Calculated properties

Compound & Space group & Case & lab value & Method & Remark & Result \\
\hline
SnIn2Te4S & P1 & - & - & DFT (PBEsol) & - & hole effective mass m_h* harmonically averaged over directions 0.237 m_0; Voigt–Reuss–Hill shear modulus 8.57 GPa; E_Hill 21.83 GPa; frequency of the highest optical mode at Γ in the computed cell 274.4 1/cm; Poisson's ratio (Hill) 0.274; polycrystalline longitudinal elastic wave velocity v_l 2.306 km/s \\
CaF2 & Pnma & - & a = 6.018, b = 3.614, c = 7.023 Å (single crystal, single-crystal X-ray diffraction, on the paper's own axes); CaF2 (fluorite, Fm-3m): density 3.2 g/cm³ (colorless) & DFT (r2SCAN) & - & crystallographic density D_x 3.504 g cm⁻³; average nearest-neighbour interatomic distance 2.317 Å; lattice parameter a 5.937 Å; b-axis length 3.564 Å; unit cell dimension c 6.995 Å; d_min(Ca–any atom) 2.291 Å \\
AuNCO & Cmcm & - & - & r2SCAN+D3(BJ) & doubtful & hole effective mass m_h* harmonically averaged over directions 0.499 m_0 \\
GaIn2Ag3O6 & C2/m & - & - & OFR2 & - & volume per atom 13.7 Å³ per atom \\
ScHfSn & P4/nmm & - & - & DFT (r2SCAN) & - & ΔE_f -0.57 eV/atom \\
TlBi2O4F & C2/m & - & - & DFT (PBEsol) & - & ΔE_f -1.29 eV/atom \\
Al2ZnSe4 & I-42m & -1% biaxial strain in the (110) plane & Al2ZnSe4 (I-4): band gap 3.52 eV (at 13 K, by optical spectroscopy, on a single crystal) & DFT (r2SCAN) & - & computed bandgap 2.64 eV \\
Sr2STe & P4/mmm & - & - & DD-RSH-CAM & - & computed bandgap 3.19 eV \\
Ag2LuYSr2Se6 & Cm & - & - & DFT (PBEsol) & without LO-TO splitting & highest optical phonon frequency at Γ 200 1/cm \\
V2ZrBaO8 & P-3m1 & - & - & DFT (PBEsol) & - & lowest q = 0 optical phonon frequency ν_opt (minus sign if imaginary) -31.69 1/cm; average ε_∞ 4.035; long-wavelength index of refraction (isotropic average) 2.009; Δn (n_e − n_o) -0.095 \\
Mg2Cd2STe2Se & Amm2 & - & - & DFT (r2SCAN) & - & hole effective mass m_h* harmonically averaged over directions 0.376 m_0; frequency of the highest optical mode at Γ in the computed cell 296.9 1/cm; excess enthalpy over a mechanical mixture of Amm2 Cd2Mg2SSe3 and Amm2 Cd2Mg2STe3 4.170 meV/atom \\
MgCdZn2S4 & P-42m & +1% biaxial strain in the (001) plane & - & DFT (LDA) & - & volume per atom 20.8 Å³ per atom \\